Computed values

compound & symmetry & case & method & remark & result & experiment \\
\hline
HfTiO4 & I41/amd & - & DFT-LDA & - & static dielectric constant κ 21.0 & HfTiO4 (phase not stated): static permittivity = 34.6 (ceramic, furnace-cooled (low) form) \\
CoPtGeSi & Pm & - & r2SCAN meta-GGA & - & density of states within about 0.4 eV of the Fermi energy 0.235 states/eV per atom & - \\
MnWO4 & P2/c & (001) surface, 10.0 Å film & DFT (PBEsol) & - & conduction band minimum below the vacuum level 4.45 eV & - \\
NaLiNb2O6 & R3 & - & SevenNet-0 (machine-learned potential) & - & volume per atom 12.6 Å^3/atom & - \\
Co2NiSi6 & P-3m1, trigonal & - & r2SCAN+SOC & - & density of states within about 0.4 eV of the Fermi energy 0.219 states/eV per atom & - \\
Ga6Se5S & - & As substituting for Se (site 5 of 5) in a sheet, 1 in 15 & HSE06@PBE & doubtful & conduction band minimum below the vacuum level 5.25 eV & - \\
CaF2-type PtAl2 & - & (111) slab, thickness t = 13.6 Å & revPBE & - & work function 3.91 eV & - \\
Pb5S3SeTe & R3m, rhombohedral & - & r2SCAN meta-GGA & doubtful & effective mass of electrons 0.16 m₀ & - \\
ordered In0.5Ga0.5P & P3m1, trigonal & (11-20) slab, thickness t = 4.0 Å & revPBE & doubtful: it includes the strain energy of another functional's geometry & specific surface energy 0.37 J m-2 & - \\
ordered AlTe0.5Se0.5 & - & 2D slab & DFT (PBEsol) & - & hole effective mass mh* harmonically averaged over directions 0.221 m₀ & - \\
ordered Mg0.25Zn0.75O & Amm2, orthorhombic & Zn-site Ga (site 1 of 2), 1/12 substitution & DFT (PBE) & - & substitution energy E_sub -0.24 eV & - \\
TiNbN2 & I4_1/amd, tetragonal & - & DFT-LDA & - & density of states within about 0.2 eV of the Fermi energy 0.454 states/eV per atom & - \\
orthorhombic tridymite (SiO2) & C2221 & neutral Si vacancy, 36-atom cell & r2SCAN+rVV10 & - & theoretical largest gap near EF 3.537 eV; theoretical energy separation between the highest filled and lowest empty states 1.360 eV & undoped SiO2 (quartz, P3121): band gap = 9.0 eV (approximate) \\
vacancy-ordered double perovskite Cs2SnBr6 & Fm-3m & neutral Cs vacancy, 36-atom cell, from the pure elements & DFT (PBE) & doubtful: it includes the strain energy of another functional's geometry & ΔEf 4.93 eV & - \\
InS & P63/mmc & sheet, 2 layers & PBE+D3(BJ) & - & theoretical lowest direct bandgap 1.427 eV & bulk InS (orthorhombic, Pnnm): smallest direct gap = 2.58 eV (single crystal, 10 K, optical absorption) \\
Ni2Si & Fm-3m, cubic & neutral vacant Ni site, 24-atom supercell & r2SCAN meta-GGA & doubtful & density of states within about 0.4 eV of the Fermi energy 0.509 states/eV per atom & - \\